Computed values

Formula & Space group & System & Theory & Result & lab value \\
\hline
HgAg₃KC₆N₆ & P312 & - & evGW0@r2SCAN & computed direct band gap 5.131 eV & - \\
PtSrF₆ & Fm3̄m & (001) plane strained biaxially by +1.5% & DFT (r2SCAN) & computed direct band gap 3.017 eV & - \\
SrNaSb & P6₃/mmc & +1% axial strain along [11̄00] at fixed cross-section & TPSSh & computed direct band gap 0.292 eV; ΔE vs. the undeformed cell 0.301 meV atom⁻¹; uniaxial stress (tension positive) 0.415 GPa & - \\
C₁₆H₁₀HgN₄O₂ & P1̄ & pressurized to 1 GPa & PBEsol+D3(BJ) & computed direct band gap 1.707 eV & - \\
C23H12F3NO6S4 & P-1 & - & OFR2 & computed direct band gap 1.028 eV & - \\
CsRbAg6Te4 & C2/m & -0.8% uniaxial strain along [001] & hybrid DFT (HSE06) & computed direct band gap 2.935 eV; hole effective mass (harmonic mean over directions) 0.636 m0; ΔE vs. the undeformed cell 0.096 meV atom⁻¹; uniaxial stress (tension positive) -0.091 GPa & - \\
Sn₂ZrHfS₈ & P2/m & shear strain of +6.75% between the [100] and [010] directions & r2SCAN+D3(BJ) & computed direct band gap 0.987 eV & - \\
HgYCsSe₃ & Cmcm & under uniaxial strain of -0.75% in the [010] direction & DFT (r2SCAN) & computed direct band gap 1.853 eV & unstrained HgYCsSe3 (Cmcm): band gap = 2.54 eV (single crystal, (001) face, single-crystal optical absorption) \\
Hf₂PbBaO₆ & Pmm2 & - & HSE06@PBE & computed direct band gap 4.985 eV & - \\
AlBrI₂ & P1̄ & pressurized to 4 GPa & GLLB-SC & computed direct band gap 4.501 eV & - \\
Ga2BPAs2 & Imm2 & +3% biaxial strain in the (001) plane, other dimensions held & GW (G₀W₀@r2SCAN) & computed direct band gap 1.327 eV & - \\
wurtzite-derived Mg₂PN₃ & - & (100) in-plane biaxial strain of +2.4%, no out-of-plane cell relaxation & DD-r2SCANH & computed direct band gap 6.635 eV & - \\
CsBrF₆ & R3̄m & - & hybrid DFT (HSE06) & computed direct band gap 5.418 eV & - \\
Al₇InP₂As₆ & Pm & - & LAK & computed direct band gap 2.167 eV & - \\
BaPb4Te5 & Immm & - & hybrid DFT (HSE06) & computed direct band gap 1.710 eV & - \\
CuGa2PS2 & I-4m2 & +3% uniaxial strain along [001] & DFT-PBEsol & computed direct band gap 0.450 eV & - \\